Calculated properties

When perovskite-type YRh3B (space group Pm-3m) is calculated with r²SCAN+rVV10, the cell volume per atom is 14.4 A^3/atom. Measurements on it find a volume of 14.44 Å³/atom (diffraction). When a (100)-oriented L10 PdHg surface is calculated with DFT (r2SCAN), the γ_surf is 1.01 J/m². When Li2AuSn (space group F-43m, No. 216) is calculated with DFT-PBE, the mass per unit volume is 7.83 g/cc, the formation energy ΔE_cp relative to the most competing phases is -59 meV/atom, the cohesive energy is 2.89 eV per atom and the electronic density of states at the Fermi level N(E_F) is 0.26 per eV per atom. We ran VASP (PBE) on WC/HfO2/SiO2 (t_HfO2 = 1.8 nm, t_SiO2 = 0.5 nm, cap plane: 2 Y) and found that its gate-source threshold voltage is 0.941 V, its log₁₀ J_g is -9.03 A/cm², its channel charge Q_ch/q is 0.000114 10¹²/cm² and its effective work function is 5.14 eV. When Pd(100)|MgO|NiO|MgO at +2% strain is calculated with PBE+U, the workfunction is 3.36 eV, the E_ordering is 89.8 meV and the work of separation W_sep is 0.743 J/m². We ran DFT-PBEsol on a 30-micron zincblende Al3GaN4 film with a doping level of 2 x 10^15 cm^-3 and found that its mixing energy relative to the binary end members is 19.3 meV/atom. When LaAgO2 (space group R-3m, No. 166) is calculated with r²SCAN, with faces that PET-OMat relaxed and DFT didn't, the formation energy of a 5 nm nanoparticle (slabs relaxed with an MLIP only) is -2.283 eV per atom. We ran DFT (r2SCAN) on Tl2SnO3 (space group Cmcm, No. 63) and found that its shear elastic modulus is 10 GPa and its elastic modulus (E) is 26 GPa. When a (010)-oriented Pd2Pt2Te surface (space group Cmcm, No. 63) is calculated with RPBE, the energy of oxygen adsorption with the revised Perdew–Burke–Ernzerhof (RPBE) functional is 2.14 eV, the E_ads of OOH (RPBE) is 4.22 eV and the RPBE adsorption energy of O relative to that of OOH is -2.08 eV. When RbBa2Pt (space group P3m1) is calculated with r²SCAN+rVV10, the cell volume per atom is 54.6 A^3/atom. When KBaAs (space group F-43m, No. 216) is calculated with r²SCAN+rVV10, the cell volume per atom is 38.9 A^3/atom. We ran DFT-PBE on Sr3Ir4Sn4 (space group I-43m) and found that its formation energy from the elements is -0.49 eV per atom. We ran DFT (r2SCAN) on beta-molybdenum monoboride (space group Cmcm, No. 63) and found that its formation energy from the elements is -0.51 eV per atom. In experiments on MoB (I41/amd), the formation enthalpy is -0.538 eV per atom (at 298 K). We ran B3LYP-D3(BJ) on the methyl silyl ether Me(tert-Bu)2Si–OMe at 400 °C and found that its TS energy on the oxide surface is 1.13 eV and its ΔE of reaction on oxide is -0.45 eV. When U3Si2 (space group P4/mbm) is calculated with DFT (r2SCAN), the mass per unit volume is 11.69 g/cc, the cohesive energy is 5.42 eV per atom and the electronic density of states at the Fermi level N(E_F) is 1.19 per eV per atom. In experiments on it, the density is 12.2 g/cm³ (tetragonal, X-ray density). When Y2Sn (space group P63/mmc) is calculated with DFT (r2SCAN), the magnetization M is 0.58 Bohr magnetons per atom.